{"formula": "As2 In2 O1 Rb2", "sg": "C2/m, #12", "xc": "MACE-MPA-0 (machine-learned potential)", "shear modulus (Hill average) [GPa]": 13.51, "Young's modulus (Hill average) [GPa]": 34.43, "highest zone-centre vibration of the computed cell [cm⁻¹]": 518.8, "Poisson's ratio (Hill average)": 0.275, "longitudinal speed of sound in a polycrystal [km/s]": 3.016, "transverse speed of sound in a polycrystal [km/s]": 1.682}
{"formula": "Ca6 Cu2 N4 O1 S1", "sg": "I4/mmm, #139", "xc": "MACE-MPA-0 (machine-learned potential)", "shear modulus (Hill average) [GPa]": 37.60, "Young's modulus (Hill average) [GPa]": 97.25, "highest zone-centre vibration of the computed cell [cm⁻¹]": 647.6, "energy of mixing from Ca3CuN2O and Ca3CuN2S in the P4/mmm structure [meV/atom]": 3.316, "Poisson's ratio (Hill average)": 0.293, "longitudinal speed of sound in a polycrystal [km/s]": 6.152}
{"formula": "Au4 Li1 Zr1", "sg": "F-43m, #216", "xc": "MACE-MPA-0 (machine-learned potential)", "shear modulus (Hill average) [GPa]": 27.80, "Young's modulus (Hill average) [GPa]": 76.82, "elastic constant C11 [GPa]": 130.5, "elastic constant C12 [GPa]": 97.30, "elastic constant C44 [GPa]": 39.24, "highest zone-centre vibration of the computed cell [cm⁻¹]": 221.8}
{"formula": "Ni1 O4 Zn3", "sg": "Cmmm, #65", "xc": "rigid-ion Morse (force field)", "remark": "not the ground state", "shear modulus (Hill average) [GPa]": 114.5, "Young's modulus (Hill average) [GPa]": 286.4, "highest zone-centre vibration of the computed cell [cm⁻¹]": 728.2, "Poisson's ratio (Hill average)": 0.251, "longitudinal speed of sound in a polycrystal [km/s]": 6.875, "transverse speed of sound in a polycrystal [km/s]": 3.965}
{"formula": "Sr4O3", "sg": "P-43m", "xc": "N12", "shear modulus (Hill average) [GPa]": 14.15, "Young's modulus (Hill average) [GPa]": 38.37, "elastic constant C11 [GPa]": 53.08, "elastic constant C12 [GPa]": 39.77, "elastic constant C44 [GPa]": 23.34, "Poisson's ratio (Hill average)": 0.355}
{"formula": "Mg2Hg4S2TeSe3", "sg": "P1", "xc": "PET-OMat-S+D3(BJ) (machine-learned potential)", "shear modulus (Hill average) [GPa]": 13.56, "Young's modulus (Hill average) [GPa]": 37.18, "highest zone-centre vibration of the computed cell [cm⁻¹]": 352.1, "energy of mixing from MgHg2STe2 and MgHg2SSe2 in the Cm structure [meV/atom]": -3.223, "Poisson's ratio (Hill average)": 0.371, "longitudinal speed of sound in a polycrystal [km/s]": 3.223}
{"formula": "Cu1 Fe5 Ni6", "sg": "Cmmm, #65", "xc": "EAM (force field)", "shear modulus (Hill average) [GPa]": 56.20, "Young's modulus (Hill average) [GPa]": 148.6, "Poisson's ratio (Hill average)": 0.322, "longitudinal speed of sound in a polycrystal [km/s]": 5.025, "transverse speed of sound in a polycrystal [km/s]": 2.576, "elastic Debye temperature [K]": 382.2}
{"formula": "Co1 Ni1 Pt4", "sg": "P4/mmm, #123", "xc": "PET-OMat-S (machine-learned potential)", "shear modulus (Hill average) [GPa]": 83.56, "Young's modulus (Hill average) [GPa]": 221.0, "elastic constant C11 [GPa]": 367.1, "elastic constant C12 [GPa]": 118.1, "elastic constant C13 [GPa]": 161.2, "elastic constant C33 [GPa]": 263.4}
{"formula": "Ag2Al2Se3S", "sg": "C2", "xc": "HSE06", "shear modulus (Hill average) [GPa]": 20.10, "Young's modulus (Hill average) [GPa]": 54.08, "energy of mixing from AgAlS2 and AgAlSe2 in the I-42d structure [meV/atom]": 3.451, "Poisson's ratio (Hill average)": 0.345, "longitudinal speed of sound in a polycrystal [km/s]": 4.255, "transverse speed of sound in a polycrystal [km/s]": 2.070}
{"formula": "rock-salt strontium polonide", "xc": "r²SCAN", "shear modulus (Hill average) [GPa]": 19.76, "Young's modulus (Hill average) [GPa]": 48.91, "elastic constant C11 [GPa]": 73.34, "elastic constant C12 [GPa]": 9.96, "elastic constant C44 [GPa]": 14.26, "Poisson's ratio (Hill average)": 0.238}
{"formula": "β-YPS", "xc": "PBEsol", "shear modulus (Hill average) [GPa]": 59.49, "Young's modulus (Hill average) [GPa]": 157.0, "Poisson's ratio (Hill average)": 0.319, "longitudinal speed of sound in a polycrystal [km/s]": 7.457, "transverse speed of sound in a polycrystal [km/s]": 3.842, "elastic Debye temperature [K]": 545.3, "lab value": "shear modulus = 65 GPa, Young's modulus = 188 GPa (beta (type C), ceramic, 300 K, nanoindentation), Poisson's ratio = 0.32"}
{"formula": "Ir1 Rh1 Ti2", "sg": "Cmcm, #63", "xc": "PET-MAD-S 1.6 (machine-learned potential)", "shear modulus (Hill average) [GPa]": 68.90, "Young's modulus (Hill average) [GPa]": 181.8, "Poisson's ratio (Hill average)": 0.319, "longitudinal speed of sound in a polycrystal [km/s]": 4.953, "transverse speed of sound in a polycrystal [km/s]": 2.554, "elastic Debye temperature [K]": 342.5}